[DFT (LDA)] HfVSe2Te2, sheet: magnetic moment per atom = 0.22 μ_B/atom
[PW91] Al2SiO5 [Pnnm, orthorhombic]: harmonic average of the effective mass of holes over crystal directions = 2.966 m_0
[EAM (force field)] Fe9CoPd2 [P4/mmm, tetragonal]: c44 = 110.7 GPa, Poisson's ratio (Hill) = 0.326, longitudinal wave speed cL in a polycrystal = 5.573 km/s, vt (polycrystal) = 2.829 km/s, elastic Debye temperature θD = 411.6 K
[DFT-PBE] TiSSe, ultrathin sheet: mean nearest-neighbour (NN) spacing = 2.473 angstrom, thickness between the outermost atoms = 3.192 angstrom, lattice parameter a = 3.468 angstrom, lattice parameter b = 6.016 angstrom, mean bond length between the Ti site and its 6 nearest neighbours = 2.497 angstrom
[DFT-PBE] h-BN [P63/mmc]: effective mass of electrons = 0.52 m_0
[DFT-PBEsol] BaPd2As2 [P4/mmm]: lattice parameter a = 4.328 angstrom, c-axis length = 5.650 angstrom, density = 7.845 g/cc, mean nearest-neighbour (NN) spacing = 2.719 angstrom; vs measured: a = 4.346, c = 5.758 Å (CeMg2Si2 type)
[DFT-PBEsol] Pb2SSe [P3m1, trigonal]: lattice parameter a = 4.140 angstrom, c-axis length = 7.396 angstrom, density = 7.946 g/cc, mean nearest-neighbour (NN) spacing = 2.974 angstrom
[PET-OMat-S (machine-learned potential)] InAl3PAs3 [Pm, monoclinic], -2.4% uniaxial deformation along [001]: atomic volume = 23.9 Å³/atom
[DFT-PBE] ZnSnPSb [Pmm2, orthorhombic]: lattice parameter a = 4.263 angstrom, lattice parameter b = 4.277 angstrom, c-axis length = 6.045 angstrom, density = 5.074 g/cc, mean nearest-neighbour (NN) spacing = 2.531 angstrom
[DFT-PBE] CoNi2GeAl2 [P4mm]: magnetic moment per atom = 0.10 μ_B/atom
[rev-vdW-DF2] WReS4 [P-6m2, hexagonal]: lattice parameter a = 3.176 angstrom, c-axis length = 12.22 angstrom, density = 7.748 g/cc, mean nearest-neighbour (NN) spacing = 2.411 angstrom
[PBE+SOC] CsF [P63/mmc, hexagonal]: atomic volume = 33.3 Å³/atom; vs measured: CsF (Fm-3m): volume 27.11 Å³/atom (diffraction)
[DFT (LDA)] rock-salt ZnO [Fm-3m], +2% biaxial strain in the (111) plane: atomic volume = 9.6 Å³/atom; vs measured: unstrained ZnO (P63mc): volume 11.90 Å³/atom (293 K, diffraction)
[PET-OMat-S (machine-learned potential)] FeCo3Ni [Cm, monoclinic], ε_biax = -1.5% in the (001) plane: atomic volume = 10.8 Å³/atom
[PET-OMAD-S+D3(BJ) (machine-learned potential)] TaVO5 [Pmn21, orthorhombic]: lowest zone-center optical phonon frequency (negative if imaginary) = 14.89 cm⁻¹
[DFT-PBEsol] HfSi2GeO8 [Pm, monoclinic]: compression modulus = 28 GPa
[PET-OMat-S (machine-learned potential)] TaCrN2 [P4/mmm, tetragonal]: ΔHf = -0.74 eV atom⁻¹
[DFT-PBE] GdSeS [P4/nmm, tetragonal]: lattice parameter a = 4.002 angstrom, c-axis length = 8.223 angstrom, density = 6.764 g/cc, mean nearest-neighbour (NN) spacing = 2.828 angstrom, minimum first-shell coordination distance d_min of S = 2.827 angstrom, longest S–X distance (X = first-shell neighbor) = 2.903 angstrom
[MACE-MPA-0 (machine-learned potential)] Ni2GaAs [Pmc21, orthorhombic], ε_biax = -2% in the (001) plane: atomic volume = 13.6 Å³/atom
[PBE+D3(BJ)] WTaS2Se2 [P-6m2, hexagonal], +1.12% shear deformation between [11-20] and [0001]: N(E) within ~0.2 eV of EF = 0.450 states/eV per atom, total energy per atom referenced to zero strain = 0.134 meV atom⁻¹, shear stress = 0.180 GPa
[DFT-PBEsol] Ge2SiC [Cm, monoclinic], +1.5% uniaxial deformation along [001]: atomic volume = 16.1 Å³/atom
[DFT-r2SCAN] ZrTiSn2S8, ultrathin sheet: ionization potential (IP) = 6.89 eV
[PET-OMAD-S+D3(BJ) (machine-learned potential)] KMgScN2 [P-4m2, tetragonal], +2.4% uniaxial deformation along [001]: lowest zone-center optical phonon frequency (negative if imaginary) = 47.78 cm⁻¹
[RPBE] In2Al3P3As2 [R3m, rhombohedral], ε_biax = +2.4% in the (0001) plane: atomic volume = 25.8 Å³/atom
[SCAN] SiGe5N8 [Pm, monoclinic] (remark: doubtful): harmonic average of the effective mass of holes over crystal directions = 6.603 m_0
[optB88-vdW] BeZnS2 [P3m1]: harmonic average of the effective mass of holes over crystal directions = 0.555 m_0, VRH shear modulus G = 38.23 GPa, aggregate Young's modulus Y (VRH) = 98.08 GPa, c11 = 124.9 GPa, c12 = 50.32 GPa
[DFT-PBEsol] TaO2 [Pa-3, cubic]: N(E) within ~0.4 eV of EF = 0.714 states/eV per atom
[DFT-PBE] HfWTi2Si4 [Pm], +3% biaxial strain in the (010) plane, other dimensions held: N(E) within ~0.2 eV of EF = 0.568 states/eV per atom, total energy per atom referenced to zero strain = 29.29 meV atom⁻¹, mean biaxial stress (tension positive) = 9.694 GPa
[DFT-PBE] Si2CO6 [C2, monoclinic], +2.4% uniaxial deformation along [010]: harmonic average of the effective mass of holes over crystal directions = 2.509 m_0
[AM05] α-Bi2O3 [P21/c, monoclinic], ε_biax = +3% in the (010) plane: effective mass of electrons = 0.70 m_0
[DFT-HSE06] YAgSe2 [P212121, orthorhombic]: calculated direct gap Eg,dir = 2.081 eV
[DFT-PBEsol] CaIn2Te4 [I-4, tetragonal] (remark: without LO-TO splitting): highest phonon wavenumber at q = 0 (without LO–TO splitting) = 178 cm⁻¹